Task: estimate the SevenNet-0 (machine-learned potential) result for IGZO (InGaZnO4) [R3m, no. 160] (-1% biaxial strain in the (0001) plane).
Answer: energy relative to the unstrained cell 1.890 meV/atom and mean in-plane stress, positive in tension -2.537 GPa

Q: What does r2SCAN give for K2In2SiGe3O12 [P1, no. 1]?
A: The highest zone-centre vibration of the computed cell is 982.2 cm⁻¹ and the energy of mixing from KInGe2O6 and KInSi2O6 in the C2/c structure is 2.613 meV/atom.

Q: What does MS2 give for NaSrBi [F-43m, no. 216]?
A: The volume is 39 Å³ per atom.

Task: estimate the HSE06 result for TiCr2 [Fd-3m, no. 227] (-1.5% biaxial strain in the (001) plane).
Answer: lowest optical phonon at the zone centre (negative if imaginary) 241.1 cm⁻¹

Q: What does PBEsol give for Au2HgGeTe4 [I-42m, no. 121]?
A: The density of states within about 0.2 eV of the Fermi level is 0.170 states/eV per atom, the shear modulus (Hill average) is 14.54 GPa, the Young's modulus (Hill average) is 39.95 GPa, the elastic constant C11 is 66.25 GPa, the elastic constant C12 is 46.79 GPa and the elastic constant C13 is 47.67 GPa.

Q: What does DD-RSH-CAM give for SrAsH [P21/m] (+0.8% biaxial strain in the (010) plane)?
A: The computed band gap is 1.5 eV.

Q: What does LDA give for VPd [P4/mmm, no. 123]?
A: The lowest optical phonon at the zone centre (negative if imaginary) is 173.3 cm⁻¹.

Task: estimate the HSE06 result for Mo5W3 [P4/mmm, no. 123].
Answer: computed band gap 0.0 eV

Q: What does r²SCAN+D3(BJ) give for SnAs2O6F2 [P-3m1]?
A: The mean electron effective mass is 0.43 electron masses.

Task: estimate the r²SCANh result for 15R-zinc sulphide [R3m, no. 160] (+1.6% biaxial strain in the (0001) plane).
Answer: computed band gap 3.3 eV
When unstrained ZnS (sphalerite, F-43m) is measured, the band gap is 3.67 eV.

Q: What does HSE06 give for SrPdH6 [R-3m] (-2.25% uniaxial strain along [0001])?
A: The computed band gap is 2.7 eV.

Task: estimate the r2SCAN result for Ti4GaGe [P-6m2, no. 187] (on the lattice of Ti4GaSn) (remark: without LO-TO splitting).
Answer: highest zone-center phonon frequency 280 cm⁻¹

Task: estimate the MACE-MPA-0 (machine-learned potential) result for Y2Hf2Ru3Ir [I4mm, no. 107].
Answer: volume 19 Å³ per atom

Q: What does LAK give for iron palladium (FePd) [I41/amd, no. 141] (+0.5% biaxial strain in the (001) plane)?
A: The density of states within about 0.2 eV of the Fermi level is 0.847 states/eV per atom, the mean Fermi velocity is 3.165 10⁵ m/s, the spin polarisation near the Fermi level is -73.79 % and the largest spin moment on one atom is 3.295 μB.
Experiment gives unstrained FePd (CuAu (L1_0) type, ordered, P4/mmm) an ordered moment of 2.9 μB (for Fe, extrapolated to 0 K, neutron diffraction and magnetization).

Task: estimate the r2SCAN result for K2MgCdSb2 [P-4m2, no. 115].
Answer: density 3.968 g/cm³, mean distance to the nearest neighbour 3.165 Å, lattice constant a 4.807 Å, lattice constant c 8.302 Å and mean distance from the Sb site to its 4 nearest neighbours 2.948 Å

Q: What does optB88-vdW give for CrNiP [P-62m, no. 189]?
A: The net magnetic moment is 0.9 μB per atom.
Experiment gives CrNiP (Pnma) a saturation moment per atom of 0.272 μB (polycrystal, 4.2 K, SQUID magnetometry).

Task: estimate the rVV10 result for β-titanium tribromide [P63/mcm, no. 193] (remark: doubtful: the k-mesh, or the interpolation on it, may be too coarse).
Answer: density of states within about 0.2 eV of the Fermi level 1.073 states/eV per atom, spin polarisation near the Fermi level 55.79 % and largest spin moment on one atom 0.141 μB

Q: What does HSE06 give for SnSi3Ge6 [Cm, no. 8]?
A: The mean electron effective mass is 0.13 electron masses.

Q: What does r²SCAN+D3(BJ)-ATM give for strontium orthogermanate (Sr2GeO4) [I4/mmm, no. 139] (+2% biaxial strain in the (001) plane)?
A: The volume is 13 Å³ per atom.

Task: estimate the SevenNet-0 (machine-learned potential) result for NbMo2 [Fd-3m].
Answer: Poisson's ratio (Hill average) 0.437, longitudinal speed of sound in a polycrystal 4.998 km/s, transverse speed of sound in a polycrystal 1.675 km/s and elastic Debye temperature 218.7 K

Task: estimate the SevenNet-0 (machine-learned potential) result for MgLaNi2As2 [P-3m1, no. 164].
Answer: bulk modulus 101 GPa

Task: estimate the OFR2 result for MgLa2SnO6 [R-3, no. 148].
Answer: volume 13 Å³ per atom

Task: estimate the LDA result for MgCdZn2S4 [Amm2, no. 38].
Answer: formation energy -1.0 eV per atom

Task: estimate the PBEsol result for ZnB2SiO6 [R-3, no. 148].
Answer: lowest optical phonon at the zone centre (negative if imaginary) 178.1 cm⁻¹, mean electronic relative permittivity 3.547, long-wavelength refractive index (mean over directions) 1.883 and birefringence (extraordinary less ordinary index) -0.100

Q: What does SCAN+rVV10 give for ZrCuAl2 [P4/mmm, no. 123]?
A: The volume is 16 Å³ per atom.

Task: estimate the r2SCAN result for PbCd3Se2Te2 [Cm, no. 8].
Answer: formation energy -0.5 eV per atom

Q: What does vdW-DF-cx give for Y2TeH4 [R-3m, no. 166]?
A: The bulk modulus is 80 GPa.

Task: estimate the PET-OMAD-S (machine-learned potential) result for YGaN2 [P-4m2, no. 115].
Answer: bulk modulus 136 GPa

Q: What does HSE06 give for Ta4RhAu3 [I4/mmm, no. 139]?
A: The longitudinal speed of sound in a polycrystal is 4.502 km/s, the transverse speed of sound in a polycrystal is 2.375 km/s and the elastic Debye temperature is 309.3 K.

Q: What does mTASK give for ScIn2N3 [Immm, no. 71]?
A: The hole mass (harmonic mean over directions) is 0.435 m_e.

Q: What does r2SCAN give for CaPdO3 [P6322, no. 182]?
A: The volume is 14 Å³ per atom.

Task: estimate the LAK result for ScRhCuAl [F-43m].
Answer: formation energy -0.7 eV per atom